First-principles data

- Ag3S8 [No. 148]: r2SCAN heat of formation 0.03 eV per atom
- Tl2BiIBr4 [No. 62]: r²SCAN+rVV10 heat of formation -0.86 eV per atom
- ThRhSi3 [No. 107]: r2SCAN heat of formation -0.83 eV per atom
- Ca6Ni2Si [No. 164]: r2SCAN heat of formation -0.25 eV per atom
- 3R-AgScO2: HSE06+D3 heat of formation -2.41 eV per atom
- PdAs2 [C2/c]: r²SCAN+rVV10 heat of formation -0.33 eV per atom
- SrCaNb2O6 [Pmn21]: r2SCAN heat of formation -3.06 eV per atom
- MgCl2·2H2O [No. 12]: r²SCAN+rVV10 heat of formation -1.51 eV per atom [experiment: formation enthalpy = -1280 kJ/mol for MgH4(ClO)2 (298.15 K, solution calorimetry)]